First-principles data

| compound | symmetry | measured | method | V/N [Å³/atom] |
|---|---|---|---|---|
| Na3BO3 | Pnma | Na3BO3 (P21/c): volume 12.18 Å³/atom (diffraction) | DFT (r2SCAN) | 11.8 |
| titanium oxide Ti3O4 | I4/mmm, No. 139 | - | DFT-PBEsol | 9.7 |
| intermetallic TaZnAl2 | I4/mmm, No. 139 | - | DFT (r2SCAN) | 15.6 |
| SrAg2GeSe4 | I222, No. 23 | - | DFT (r2SCAN) | 25.8 |